Ca2GeI6 (R-3m, rhombohedral) / r2SCAN+D3(BJ) / atomic volume: 38.9 Å³/atom
Pt4Al3Ga (Im-3m, cubic) / vdW-DF3-opt2 (remark: doubtful: the cell and its end members may not have kept one structure) / formation energy referenced to the Pm-3m phases of PtAl and PtGa: 11.86 meV per atom
Mg2STe (P3m1) / HSE06 / atomic volume: 27.8 Å³/atom
dinickel germanide (P63/mmc, hexagonal), -1% biaxial strain in the (0001) plane / r²SCAN / ε⊥ (normal to the (0001) plane): 0.744 %
MgCdHg4Te6 (P3m1) / optB88-vdW (remark: doubtful: it includes the strain energy of another functional's geometry) / ΔHf: -0.26 eV atom⁻¹
HfTeH2 (R3m, rhombohedral) / PET-OMAD-S (machine-learned potential) / shear modulus (VRH average): 78.57 GPa / aggregate Young's modulus Y (VRH): 183.8 GPa / C11: 210.6 GPa / C12: 23.87 GPa / C13: 34.75 GPa / C33: 228.8 GPa
BaCaB2O5 (C2, monoclinic) / sX-LDA / computed Eg: 5.75 eV
anti-ReO3 cuprous nitride, +2.25% biaxial strain in the (001) plane, other dimensions held / PBEsol+D3(BJ) / frequency of the lowest Γ-point optical mode (negative values denote imaginary frequencies): 34.02 1/cm
InGaSTe2 (Cc, monoclinic) / r²SCAN / ε(0): 11.4
stannite-type silver zinc tin sulfide / GGA-PBEsol (remark: without LO-TO splitting) / highest phonon wavenumber at q = 0 (without LO–TO splitting): 329 1/cm
MgZnO2 (P4/nmm) / mBJ / computed minimum direct energy gap: 5.120 eV; vs lab value: MgZnO2 (alloy, P63mc): band gap = 4.5 eV (film)
CF5NS2 (P-1), at 4 GPa / r2SCAN+D3(BJ) / maximum first-shell bond length around nitrogen: 1.217 Å / ΔV/V0: -17.98 %
C6H4ClNO2 (P1, triclinic) / HSE06+D3(BJ) / frequency of the lowest Γ-point optical mode (negative values denote imaginary frequencies): 60.91 1/cm
K2CdPbO4 (P2/m, monoclinic) / GGA-PBEsol (remark: doubtful) / ε(0): 12.7
VSe4 (P4/mcc, tetragonal) / GGA-PBEsol / B0: 57 GPa
Cs2KCo3Se6 (C2/m, monoclinic), -2.4% biaxial strain in the (100) plane / MACE-MPA-0 (machine-learned potential) / frequency of the lowest Γ-point optical mode (negative values denote imaginary frequencies): 53.79 1/cm
HfPb2GeO8 (Cmm2) / LDA / harmonic average of the effective mass of holes over crystal directions: 1.706 m_e
rock-salt CaO (Fm-3m), -1.5% uniaxial strain along [110] / LDA / atomic volume: 12.9 Å³/atom; vs lab value: unstrained CaO (Fm-3m): volume = 13.95 Å³/atom (298 K, diffraction)
rhombohedral bismuth (R-3m, rhombohedral), +1.6% biaxial strain in the (11-20) plane / r2SCAN+D4 / density of states N(E) averaged over approximately EF ± 0.2 eV: 0.088 states/eV per atom
LaNiO4 (P-1, triclinic), +2% uniaxial strain along [001] / HSE06 / largest atomic spin magnetic moment: 0.902 μ_B / E_strain: 2.035 meV per atom / axial stress under uniaxial loading (tensile positive): 2.681 GPa
Ba2MnTeO6 (Fm-3m) / r²SCAN (remark: not the ground state) / atomic volume: 13.9 Å³/atom; vs lab value: volume = 13.91 Å³/atom (diffraction)
MnMoF6 (R-3, rhombohedral) / GGA-PBEsol / vt (polycrystal): 2.175 km/s / θD from elastic constants: 290.7 K
Ga5Al3Sb4As4 (Amm2, orthorhombic) / HSE06 / computed Eg: 0.92 eV
Tl2GeSeTe (P21/m, monoclinic) / LAK (remark: doubtful: it includes the strain energy of another functional's geometry) / ΔHf: -0.28 eV atom⁻¹